compound, space group, case, functional, heat of formation [eV/atom], experimental value
Al2HgTe4, I-42m, -, r2SCAN+rVV10, -0.44, -
Ta2TeSe3, R3m, -, optB86b-vdW, -0.68, -
Ba2H4P2O6(HPO3), P1, no spin, r²SCAN, -2.06, -
dilithium cuprate, Immm, -, r²SCAN, -1.55, "formation enthalpy -778.2 kJ/mol (powder, 298 K, oxide melt drop solution calorimetry)"